Calculated properties

Q: What does r2SCAN meta-GGA give for La2Pt3Si (Pmm2)?
A: The formation energy is -1.21 eV per atom.

Task: estimate the DFT-LDA result for HfZr3Ta4N4 (I4mm) (remark: doubtful: it includes the strain energy of another functional's geometry).
Answer: formation energy -1.40 eV per atom

Q: What does DFT-LDA give for CuAgZnSiSe4 (I-4)?
A: The formation energy is -0.26 eV per atom.

Q: What does r2SCAN meta-GGA give for NiSiP2 (P-4m2)?
A: The formation energy is -0.32 eV per atom.

Task: estimate the r2SCAN meta-GGA result for RuAl (ruthenium aluminide) (P4/mmm).
Answer: formation energy -0.73 eV per atom
Experiment gives RuAl (Pm-3m) a formation enthalpy of -124.1 kJ/mol (powder, direct synthesis calorimetry).

Task: estimate the r2SCAN meta-GGA result for Ag2UO4 (I4/mmm).
Answer: formation energy -1.88 eV per atom

Task: estimate the r2SCAN meta-GGA result for LaSc3O6 (R3).
Answer: formation energy -3.79 eV per atom

Task: estimate the DFT (PBEsol) result for MoSi (Pm-3m).
Answer: formation energy -0.18 eV per atom

Task: estimate the DFT (PBEsol) result for Al4GeSnO10 (Amm2).
Answer: formation energy -2.52 eV per atom

Task: estimate the SCAN+rVV10 result for NaRbK2OI2 (I4mm).
Answer: formation energy -1.58 eV per atom

Q: What does SCAN+rVV10 give for ScAlN2 (Pmc2_1) (remark: doubtful: it relaxed to a cell whose proportions differ from the given one's by over 8%)?
A: The formation energy is -1.80 eV per atom.

Task: estimate the DFT (PBEsol) result for MgZrIrNi (F-43m).
Answer: formation energy -0.54 eV per atom

Task: estimate the SevenNet-l3i5+D3(BJ) (machine-learned potential) result for ScSeCl (Pmmn).
Answer: formation energy -1.95 eV per atom

Q: What does MS-B86bl give for CoSi (cobalt monosilicide) (C2/m) (remark: doubtful: it includes the strain energy of another functional's geometry)?
A: The formation energy is -0.50 eV per atom.
Experiment gives CoSi (P213) a formation enthalpy of -100 kJ/mol (298 K).

Task: estimate the DFT-LDA result for MgCdS2 (Pmmn).
Answer: formation energy -1.09 eV per atom

Task: estimate the r2SCAN meta-GGA result for Cs2KLa3Te5Se (P1).
Answer: formation energy -1.81 eV per atom

Q: What does TM give for Ti3Al (trititanium aluminide) (Pmmn) (remark: doubtful: it includes the strain energy of another functional's geometry)?
A: The formation energy is -0.28 eV per atom.
Experimentally, Ti3Al (P63/mmc) has a formation enthalpy of -100.4 kJ/mol (300 K).

Q: What does r²SCAN+rVV10 give for PdMn3B2 (Fmm2)?
A: The formation energy is -0.18 eV per atom.

Q: What does r2SCAN meta-GGA give for NbWS4 (C2/m) (remark: doubtful: it includes the strain energy of another functional's geometry)?
A: The formation energy is -0.90 eV per atom.

Q: What does DFT-LDA give for LiBO2 (C2/c) (remark: doubtful: it includes the strain energy of another functional's geometry)?
A: The formation energy is -2.61 eV per atom.
Measurements on LiBO2 (P21/c) find a formation enthalpy of -1032.2 kJ/mol (298.15 K).

Task: estimate the DFT (PBEsol) result for Y2MoO6 (I-42m).
Answer: formation energy -2.95 eV per atom

Task: estimate the WC result for K2Zn2AsSb (P-6m2).
Answer: formation energy -0.37 eV per atom

Task: estimate the vdW-DF2 result for TiPt2S2Se4 (P3m1) (remark: doubtful: it includes the strain energy of another functional's geometry).
Answer: formation energy -0.52 eV per atom

Task: estimate the r²SCAN+rVV10 result for WMoIrCo (Pmmm).
Answer: formation energy -0.06 eV per atom